1. RuCuZn2 (Fm-3m), (110) surface, 4.2 Å film: rev-vdW-DF2 (remark: doubtful: it includes the strain energy of another functional's geometry) surface energy 1.46 J m⁻²
2. rhombohedral TaBiBa2O6: HSE06 hybrid DFT theoretical max. energy gap near EF 3.616 eV, theoretical HOMO-LUMO gap 3.616 eV; vs measured: TaBiBa2O6 (R-3): band gap = 3.2 eV (film, 40 nm, optical absorption)
3. TaMoS3Se (Cm): HSE06+D3(BJ) DOS within ~0.4 eV of EF 0.349 states/eV per atom
4. ordered CdS0.5Se0.5 (P3m1): DFT (PBEsol) E_f -0.59 eV per atom
5. Bi2Pb2S3Po2 (P-3m1), neutral He at an interstitial site, 36-atom cell: rVV10 theoretical max. energy gap near EF 0.303 eV, theoretical HOMO-LUMO gap 0.303 eV
6. KCN (Cc), (010) surface, 10.9 Å film: HSE06 hybrid DFT E_vac − E_VBM 7.06 eV
7. Nb10Si7 (niobium silicide) (P-31m), Zn atom occupying a Si lattice site (6-fold site), 1 in 14: r2SCAN meta-GGA substitution energy E_sub 1.40 eV
8. intermetallic Hf6CuZn5 (C2/m): r2SCAN meta-GGA a-axis length 8.017 Å, lattice parameter b 13.87 Å, lattice constant c 4.622 Å